Simulation summary

Compound  Space group  System  Functional  Result  experiment
Bi<sub>2</sub>InGaO<sub>6</sub>  No. 187  -  GGA-PBEsol  cell parameter a 3.675 Å; unit-cell parameter c 12.27 Å; ρ<sub>calc</sub> 8.082 g cm⁻³; ⟨d<sub>NN</sub>⟩ 2.092 Å; minimum distance from O to its nearest neighbors 1.855 Å; distance from O to its farthest first-shell neighbor 2.387 Å  -
Cs2NaAlCl6  Fm-3m, #225  biaxial ε_∥ = -3%, (001) plane  GLLB-SC  computed band gap 7.8 eV  -
KNbO<sub>2</sub>S  No. 99  +3% biaxial strain in the (001) plane  GGA-PBE  ε<sub>⊥</sub> (normal to the (001) plane) -4.102 %  -
HfN  No. 194  -  GGA-PBE  DOS near E<sub>F</sub> (about ±0.2 eV) 0.271 states/eV per atom; Fermi-surface average of v<sub>F</sub> 5.140 10⁵ m/s; total energy with respect to the NaCl-type structure 25.23 meV per atom  -
Pb2HfTiO6  I4mm  at 5 GPa  r²SCAN  hole effective mass (harmonic mean over directions) 0.508 m0  -
ordered HgSe<sub>0.5</sub>Te<sub>0.5</sub>  No. 156  on the lattice of Cd2SeTe  PBE+rVV10L  computed band gap 0.0 eV  -
fluorite TiO2  Fm-3m  -  GGA-PBEsol  ρ<sub>calc</sub> 4.849 g cm⁻³; ⟨d<sub>NN</sub>⟩ 2.071 Å; cell parameter a 4.783 Å; average Ti-site bond length (8 nearest neighbors) 2.071 Å  TiO2 (rutile, P42/mnm): density = 4.24 g/cm³
Cu  -  -  GGA-PBEsol  ρ<sub>calc</sub> 9.395 g cm⁻³; ⟨d<sub>NN</sub>⟩ 2.514 Å; cell parameter a 3.555 Å; average Cu-site bond length (12 nearest neighbors) 2.514 Å  density = 8960 kg/m³ (at STP), a = 3.61 Å (fcc, 298 K)
BaPd2PAs  P4mm  +1.5% shear strain between [001] and [100]  GGA-PBEsol  DOS near E<sub>F</sub> (about ±0.2 eV) 0.395 states/eV per atom; strain-induced change in total energy 0.378 meV per atom; stress in shear 0.419 GPa  -
Pb<sub>5</sub>C<sub>4</sub>Ge  No. 160  at 2 GPa  PW91  computed band gap 0.0 eV  -
Ta<sub>2</sub>NbW<sub>3</sub>  No. 65  -  GGA-PBE  DOS near E<sub>F</sub> (about ±0.2 eV) 0.736 states/eV per atom  -
InS  No. 225  -  DFT-LDA  volume per atom 21 Å³/atom  InS (Pnnm): volume = 23.29 Å³/atom (diffraction)